DFT results

When trigonal Sr$_{3}$ZrTi$_{2}$O$_{9}$ (P$\bar{3}$m1) is calculated with r²SCAN, the hole effective mass m$_{h}$* harmonically averaged over directions is 1.195 m_e.
When hexagonal MgMoN$_{2}$ (P6$_{3}$/mmc) (+3% biaxial strain parallel to (0001), zero out-of-plane strain) is calculated with r²SCAN, the hole effective mass m$_{h}$* harmonically averaged over directions is 0.399 m_e.
We ran rVV10 on triclinic C$_{2}$H$_{7}$N$_{3}$S$_{2}$ (P$\bar{1}$) (at 2 GPa) (remark: doubtful: the cell isn't fully relaxed) and found that its hole effective mass m$_{h}$* harmonically averaged over directions is 3.176 m_e.
When triclinic C$_{4}$H$_{8}$N$_{2}$O$_{2}$Se (P$\bar{1}$) (uniaxially strained by -3% along [010]) is calculated with r²SCAN+rVV10, the hole effective mass m$_{h}$* harmonically averaged over directions is 3.338 m_e.
We ran MS0 on monoclinic GaAl$_{4}$BP$_{6}$ (Cm) and found that its hole effective mass m$_{h}$* harmonically averaged over directions is 0.413 m_e.
When CO2 (C2/c) (at 3 GPa) is calculated with DFT-LDA, the hole effective mass m$_{h}$* harmonically averaged over directions is 2.369 m_e.
We ran GGA-PBEsol on trigonal Cd$_{2}$Zn$_{4}$S$_{5}$Te (P3) (biaxial ε$_{∥}$ = -1.5%, (0001) plane) and found that its hole effective mass m$_{h}$* harmonically averaged over directions is 0.348 m_e, its strain-induced change in total energy is 4.479 meV atom⁻¹ and its avg. in-plane stress (+ = tension) is -1.926 GPa.
When orthorhombic Nb$_{2}$Se$_{5}$ (Pmmn) is calculated with rVV10 (remark: doubtful: the gap is so narrow that the bands may be inverted), the hole effective mass m$_{h}$* harmonically averaged over directions is 0.728 m_e.
We ran SCAN+rVV10 on monoclinic Y$_{2}$Sc$_{2}$InN$_{5}$ (C2/m) and found that its hole effective mass m$_{h}$* harmonically averaged over directions is 0.515 m_e and its median optical excitation energy is 5.535 eV.
We ran GGA-PBEsol on GaAl4P4As (R3m) (+2.4% shear strain between [0001] and [11-20]) and found that its hole effective mass m$_{h}$* harmonically averaged over directions is 0.326 m_e, its median optical excitation energy is 4.489 eV, its strain-induced change in total energy is 1.496 meV atom⁻¹ and its shear component of the stress tensor is 0.958 GPa.
When monoclinic Cd$_{5}$MgS$_{3}$Te$_{3}$ (Cm) is calculated with GGA-PBEsol, the hole effective mass m$_{h}$* harmonically averaged over directions is 0.254 m_e.
We ran AM05 on tetragonal KNaMnH$_{6}$ (P4$_{2}$/mmc) and found that its hole effective mass m$_{h}$* harmonically averaged over directions is 1.949 m_e and its largest local magnetic moment (spin contribution) is 2.999 μB.
We ran rVV10 on triclinic C$_{14}$H$_{16}$N$_{2}$Se$_{6}$ (P$\bar{1}$) (at 4 GPa) and found that its hole effective mass m$_{h}$* harmonically averaged over directions is 1.799 m_e.
We ran SCAN on tetragonal SiGeS$_{4}$ (I$\bar{4}$) (biaxial ε$_{∥}$ = -1%, (100) plane) (remark: doubtful) and found that its hole effective mass m$_{h}$* harmonically averaged over directions is 1.193 m_e.
Experimentally, CuAlO2 (delafossite 3R, R-3m) has a hole mass of 0.9 m_e (single crystal, in the basal plane, 300 K, ARPES). We ran r²SCAN on orthorhombic CuAlO$_{2}$ (copper aluminum oxide) (Pna2$_{1}$) (remark: doubtful) and found that its hole effective mass m$_{h}$* harmonically averaged over directions is 6.121 m_e.
We ran r²SCAN on zinc aluminate spinel (uniaxially strained by +1% along [110]) (remark: doubtful) and found that its hole effective mass m$_{h}$* harmonically averaged over directions is 0.989 m_e.
We ran SCAN on orthorhombic CaN$_{6}$ (Fddd) (remark: doubtful) and found that its hole effective mass m$_{h}$* harmonically averaged over directions is 4.140 m_e.
We ran GGA-PBEsol on cubic perovskite TlNiF3 (Pm-3m) and found that its hole effective mass m$_{h}$* harmonically averaged over directions is 3.136 m_e and its largest local magnetic moment (spin contribution) is 1.531 μB.
We ran MS2 on monoclinic Hf$_{2}$ZrTiO$_{8}$ (C2/m) and found that its hole effective mass m$_{h}$* harmonically averaged over directions is 2.136 m_e.
We ran r²SCAN on monoclinic MgZn$_{3}$Cd$_{2}$S$_{2}$Se$_{4}$ (Cm) and found that its hole effective mass m$_{h}$* harmonically averaged over directions is 0.409 m_e.
When tetragonal Ca$_{3}$In$_{2}$O$_{6}$ (I4/mmm) is calculated with DFT-LDA, the hole effective mass m$_{h}$* harmonically averaged over directions is 0.907 m_e.
When monoclinic Li$_{2}$HgSnS$_{2}$Te$_{2}$ (C2) is calculated with GGA-PBEsol, the hole effective mass m$_{h}$* harmonically averaged over directions is 0.324 m_e.
When triclinic Li$_{2}$GeTe$_{3}$ (P1) is calculated with r²SCAN, the hole effective mass m$_{h}$* harmonically averaged over directions is 1.041 m_e, the polycrystalline shear modulus in the Voigt-Reuss-Hill approximation is 8.41 GPa, the E$_{Hill}$ is 21.73 GPa, the highest zone-center phonon frequency of the computed cell is 336.2 1/cm, the relative energy E$_{rel}$ (reference: Imm2 ordering) is 33.18 meV atom⁻¹ and the ν$_{VRH}$ is 0.292.
When C3H12GaN (R3m) is calculated with HSE06+D3 (remark: doubtful), the hole effective mass m$_{h}$* harmonically averaged over directions is 2.349 m_e.